With r2SCAN+rVV10, we obtain for TlBS2 (space group R-3m, #166) an energy of formation of -0.56 eV per atom.

With r²SCAN, we obtain for Cr2TeO6 (space group P42/mnm) a volume of 10.4 Å³ per atom. In experiments on it, the volume is 10.35 Å³/atom (diffraction).